[DFT-r2SCAN] Np2O2Te (space group I4/mmm): highest spin moment in any atom-centred sphere = 3.31 Bohr magnetons
[DFT-r2SCAN] TaNb2Mn9 (space group R-3m): highest spin moment in any atom-centred sphere = 3.07 Bohr magnetons
[r2SCAN+U] post-spinel Mn3O4: highest spin moment in any atom-centred sphere = 4.21 Bohr magnetons, energy difference E_non-AM − EAM between the most stable non-altermagnetic and altermagnetic orders = -15 meV per magnetic atom; vs experiment: Mn3O4 (I41/amd): ordered moment = 4.2 μB (give or take 0.1, for Mn²⁺ on the tetrahedral site, the largest, at 10 K, by neutron diffraction, on a powder of the natural mineral)
[DFT-r2SCAN] MoMnPt2 (space group P4/mmm): highest spin moment in any atom-centred sphere = 4.01 Bohr magnetons
[DFT-r2SCAN] MnPd14Ga (space group P4/mmm): highest spin moment in any atom-centred sphere = 4.19 Bohr magnetons
[r2SCAN+U+rVV10] K2MoCl6 (space group C2/m): highest spin moment in any atom-centred sphere = 1.43 Bohr magnetons
[r2SCAN+U] K2Cu3Ge5O14 (space group P-1): highest spin moment in any atom-centred sphere = 0.71 Bohr magnetons
[DFT-r2SCAN] BaMn2Ge2 (space group I4/mmm): highest spin moment in any atom-centred sphere = 3.92 Bohr magnetons; vs experiment: ordered moment = 3.6 μB (for Mn, 2 K, neutron diffraction)
[r2SCAN+U] Sr3Cr2ZrO9 (space group C2): highest spin moment in any atom-centred sphere = 1.64 Bohr magnetons
[r2SCAN+U] dittmarite-type KNiPO4·H2O: highest spin moment in any atom-centred sphere = 1.72 Bohr magnetons, energy difference E_non-AM − EAM between the most stable non-altermagnetic and altermagnetic orders = -1.1 meV per magnetic atom
[r2SCAN+U] NiPt2F8 (space group C2/m): highest spin moment in any atom-centred sphere = 1.73 Bohr magnetons
[r2SCAN+rVV10] CePo2 (space group P4/nmm): highest spin moment in any atom-centred sphere = 1.06 Bohr magnetons
[r2SCAN+rVV10] CsNaTcCl6 (space group P-31c): highest spin moment in any atom-centred sphere = 2.07 Bohr magnetons
[DFT-r2SCAN] SrFe2OS2 (space group Pmmn): highest spin moment in any atom-centred sphere = 2.92 Bohr magnetons, energy difference E_non-AM − EAM between the most stable non-altermagnetic and altermagnetic orders = -8.6 meV per magnetic atom; vs experiment: ordered moment = 3.31 μB (for Fe, 10 K, neutron powder diffraction)
[DFT-r2SCAN] Hf2TiZnN (space group P4/mmm): highest spin moment in any atom-centred sphere = 0.33 Bohr magnetons
[DFT-r2SCAN] Cr2Ni6Ir (space group Fmmm): highest spin moment in any atom-centred sphere = 2.46 Bohr magnetons